Computed values

We ran DFT (LDA) on the Ag$_{\mathrm{Pt}}$ defect in PtTiBa (space group P4/nmm) (1 in 8) and found that its density of states N(E) averaged over approximately E$_{F}$ ± 0.4 eV is 1.126 states/eV per atom.

We ran rVV10 on the neutral V$_{\mathrm{Se}}$ defect (next to 2 Mo and 1 W) in ordered W$_{0.25}$Mo$_{0.75}$SSe (space group Pmm2) (24-atom cell, from the pure elements) and found that its formation enthalpy is 2.79 eV.

When B1 KBr is calculated with DFT-HSE06, the computed energy band gap is 5.54 eV. Measurements on KBr (Fm-3m) find an optical gap of 6.7 eV (lowest absorption peak).

When AuPtNb (space group Cmcm) is calculated with DFT-PBEsol, the bulk modulus B$_{0}$ is 235 GPa.

When the Zr$_{2}$HfS$_{6}$ (11$\bar{2}$0) surface (space group P$\bar{3}$m1) (4.7 Å film) is calculated with DFT-PBEsol (remark: doubtful: the gap is so narrow that the bands may be crossed or inverted), the computed E$_{g}$^dir is 0.496 eV.

We ran DFT-r2SCAN on the Ge$_{\mathrm{Sn}}$ defect in Sn$_{2}$Ir (space group Fm$\bar{3}$m) (6.25% Ge) and found that its density of states N(E) averaged over approximately E$_{F}$ ± 0.4 eV is 0.414 states/eV per atom.

We ran OFR2 on Cd$_{2}$BaLi$_{2}$SiGe (space group C2/m) and found that its density of states N(E) averaged over approximately E$_{F}$ ± 0.4 eV is 0.244 states/eV per atom.

We ran DFT-r2SCAN on the Sn$_{2}$Ge$_{3}$C (11$\bar{2}$0) surface (space group P3m1) (5.9 Å film) and found that its electron work function is 4.59 eV.